Simulation summary

formula; symmetry; system; method; remark; result; measured
orthorhombic TiTaRuCo intermetallic; Pmmm; -; r2SCAN meta-GGA; -; "N(E) within ~0.2 eV of E_F 0.452 states/eV per atom; mean Fermi speed 4.393 10⁵ m/s; spin polarisation in the vicinity of the Fermi level 50.62 %; maximum atom-resolved spin moment 1.576 μB"; -
orthorhombic PtPb4 intermetallic; Ccce; lattice parameters set to PtSn4 values; DFT (PBEsol); -; N(E) within ~0.2 eV of E_F 0.340 states/eV per atom; -
hexagonal MoS2Se2Ta; P-6m2; uniaxial strain ε = +3% along [1-100]; DFT-LDA; -; N(E) within ~0.2 eV of E_F 0.454 states/eV per atom; -
L12 In3Sc; -; uniaxial strain ε = -2.4% along [111]; DFT (PBE); -; N(E) within ~0.2 eV of E_F 0.496 states/eV per atom; -
In; P6/mmm; -; PBE+D3; -; N(E) within ~0.2 eV of E_F 0.530 states/eV per atom; -
cubic CoCuAl intermetallic; F-43m; +0.5% biaxial strain parallel to (111); DFT (PBEsol); -; "N(E) within ~0.2 eV of E_F 1.033 states/eV per atom; mean Fermi speed 2.567 10⁵ m/s; spin polarisation in the vicinity of the Fermi level -39.83 %; maximum atom-resolved spin moment 0.637 μB"; -
orthorhombic TaNb2C3 (tantalum niobium carbide); Immm; -; r2SCAN meta-GGA; -; N(E) within ~0.2 eV of E_F 0.319 states/eV per atom; -
rhombohedral CoNi3 intermetallic; R-3m; -1.5% biaxial strain parallel to (0001); DFT (PBEsol); -; "N(E) within ~0.2 eV of E_F 1.176 states/eV per atom; mean Fermi speed 3.054 10⁵ m/s; spin polarisation in the vicinity of the Fermi level -72.61 %; maximum atom-resolved spin moment 1.668 μB; E_strain 7.759 meV/atom; mean in-plane stress σ_∥ (positive = tensile) -8.457 GPa"; unstrained CoNi3 (alloy, Fm-3m): ordered moment = 1.9 μB (for Co, neutron diffuse scattering)
cubic Cd3In intermetallic; Pm-3m; -; DFT (PBEsol); -; "N(E) within ~0.2 eV of E_F 0.333 states/eV per atom; mean Fermi speed 14.70 10⁵ m/s"; -
CsCl-type ruthenium monoaluminide; -; -; r2SCAN meta-GGA; -; "N(E) within ~0.2 eV of E_F 0.757 states/eV per atom; mean Fermi speed 5.815 10⁵ m/s; unscreened plasma energy averaged over polarisation directions 8.038 eV; bulk resistivity × MFP, directional mean 5.543 10⁻¹⁶ Ω m²"; -
tetragonal AgZn intermetallic; P4/mmm; -; LDA+SOC; -; "N(E) within ~0.2 eV of E_F 0.240 states/eV per atom; mean Fermi speed 14.34 10⁵ m/s"; -
HfZrN2; P-6m2; -; DFT (PBE); -; N(E) within ~0.2 eV of E_F 0.259 states/eV per atom; -
fcc palladium; -; -; DFT (PBEsol); -; "N(E) within ~0.2 eV of E_F 2.144 states/eV per atom; mean Fermi speed 2.951 10⁵ m/s"; -
AuGaSSe; Cm; +1% biaxial strain in the (001) plane, other dimensions held; PBE+D3(BJ); doubtful; N(E) within ~0.2 eV of E_F 0.214 states/eV per atom; -
bcc titanium; -; at 1.5 GPa; DFT-LDA; -; "N(E) within ~0.2 eV of E_F 2.236 states/eV per atom; mean Fermi speed 3.046 10⁵ m/s"; -
rhombohedral CNTaZr; R3m; -; DFT (PBE); -; "N(E) within ~0.2 eV of E_F 0.312 states/eV per atom; mean Fermi speed 7.285 10⁵ m/s"; -